DFT results

Ge2LaMgNi2 (space group P-3m1) was studied in DFT (PBEsol), where its elastic constant C33 equals 159.0 GPa, its elastic constant C44 equals 56.02 GPa, its Drude plasma energy (mean over directions) equals 4.294 eV, its Drude plasma energy (in the basal plane) equals 4.605 eV, its Drude plasma energy (along c) equals 3.591 eV and its resistivity times mean free path, ρλ (mean over directions) equals 12.18 10⁻¹⁶ Ω m².

InMn2O6Sb (space group R3) was studied in HSE06 hybrid DFT (remark: not the ground state), where its net magnetic moment equals 1.00 μB per atom.

CaGa2Se2Te2 (space group Cccm) was studied in DFT (PBEsol), where its mean electron effective mass equals 0.31 electron masses.

AgBr5Pb2 (space group C2/c) was studied in r2SCAN meta-GGA (remark: without LO-TO splitting), where its highest zone-center phonon frequency equals 135 cm⁻¹.

ordered SnSe0.2Te0.8 (space group R-3m) was studied in SevenNet-0 (machine-learned potential), where its shear modulus (Hill average) equals 22.10 GPa, its Young's modulus (Hill average) equals 56.39 GPa, its elastic constant C11 equals 70.40 GPa, its elastic constant C12 equals 22.70 GPa, its elastic constant C13 equals 33.45 GPa and its elastic constant C33 equals 56.92 GPa.

Within vdW-DF-cx, C2SSc4Zn (space group P-6m2) (remark: doubtful: it includes the strain energy of another functional's geometry) is found to have a formation energy of -0.95 eV per atom.

CSi7 (space group Cm) was studied in PET-OMat-S (machine-learned potential), where its volume equals 17.5 Å³ per atom.

InNV2 (space group P63/mmc) (fixed Ti2InN cell) was studied in DFT (PBEsol), where its resistivity from phonons at 300 K (in the basal plane) equals 46.50 μΩ cm, its resistivity from phonons at 300 K (along c) equals 80.58 μΩ cm, its electron-phonon coupling constant λ equals 0.693 and its electrons' mean free path at 300 K equals 2.226 nm.

Within MACE-MPA-0 (machine-learned potential), Ag2Ti (space group Cmcm) (remark: not the ground state) is found to have a volume of 17.4 Å³ per atom.

Within HSE06 hybrid DFT, Hg2MgSe4Zn (space group P-42m) is found to have a volume of 27.0 Å³ per atom.

Within DFT (PBEsol), HRbSn (space group P21/m) (remark: without LO-TO splitting) is found to have a highest zone-center phonon frequency of 1487 cm⁻¹.

Within PET-MAD-S 1.6 (machine-learned potential), Cd5S2Se2Te (space group R3m) is found to have a bulk modulus of 49 GPa.

SnZr3 (space group Pm-3m) was studied in DFT (PBEsol), where its density of states within about 0.4 eV of the Fermi level equals 1.227 states/eV per atom and its highest zone-centre vibration of the computed cell equals 206.7 cm⁻¹.

AuZn2Zr (space group P4/mmm) was studied in PET-OMAD-S (machine-learned potential), where its formation energy equals -0.31 eV per atom.

Au4Mg2S7Se (space group P1) was studied in optPBE-vdW (remark: doubtful: it includes the strain energy of another functional's geometry), where its formation energy equals -0.49 eV per atom.

Within DFT (PBEsol), Pb2Rh (space group I4/mcm) (remark: without LO-TO splitting) is found to have a highest zone-center phonon frequency of 181 cm⁻¹.

chalcopyrite MgP2Si (ε_[110] = -1%, uniaxial) was studied in TASK, where its calculated smallest direct gap equals 2.203 eV. Measurements on unstrained MgP2Si (chalcopyrite, I-42d) find a band gap of 2.34 eV (UV-vis-NIR transmittance).

Within DFT (PBEsol), As3Ga2In (space group I-4m2) is found to have a volume of 24.4 Å³ per atom.

F6In2MnZn (space group Fm-3m) (under biaxial strain of +2% in the (110) plane) was studied in PBEsol+U, where its net magnetic moment equals 0.50 μB per atom.

Ir2Li3Pd (space group Cmmm) (fixed Ir2PdZn3 cell) was studied in MS0, where its density of states within about 0.2 eV of the Fermi level equals 0.836 states/eV per atom.

Cd5SSeTe3 (space group R3m) was studied in DFT (PBEsol), where its formation energy equals -0.44 eV per atom.

RaGaO6I (space group P312) was studied in r2SCAN meta-GGA, where its static dielectric constant equals 9.5.

ordered Be2Zr0.5Ti0.5 (space group Immm) (under biaxial strain of +1% in the (001) plane) was studied in HISS, where its density of states within about 0.2 eV of the Fermi level equals 0.369 states/eV per atom.

hexagonal SZn (ε_[11-20] = -2.4%, uniaxial) was studied in Stillinger-Weber (force field), where its volume equals 19.6 Å³ per atom. In experiments on unstrained SZn (P63mc), the volume is 19.81 Å³/atom (diffraction).

Within HISS, MgY2SiN4 (space group I-42m) is found to have a calculated band gap of 3.07 eV.

Within r2SCAN meta-GGA, CuInNi2 (space group I4/mmm) (remark: without LO-TO splitting) is found to have a highest zone-center phonon frequency of 249 cm⁻¹.

Ni4Ag4Ge (space group I4/mmm) was studied in PBEsol+SOC, where its net magnetic moment equals 0.08 μB per atom.

Within r2SCAN meta-GGA, K2Li2ZrTe4 (space group C222) is found to have a static dielectric constant of 10.6.

Within r2SCAN meta-GGA, Mo2IrNi (space group Pmmm) is found to have a resistivity at 300 K of 17.5 μΩ cm.

Au3InSc4 (space group R-3m) (under 3 GPa) was studied in HSE06 hybrid DFT, where its volume equals 19.6 Å³ per atom.

Within DFT (PBEsol), ordered Mg0.5Cd0.5Te (space group P-4m2) (under 1 GPa) is found to have a volume of 33.0 Å³ per atom.

CrB-type GeY (space group Cmcm) (under biaxial strain of +1.6% in the (001) plane) was studied in HSEsol, where its lowest optical phonon at the zone centre (negative if imaginary) equals 108.8 cm⁻¹.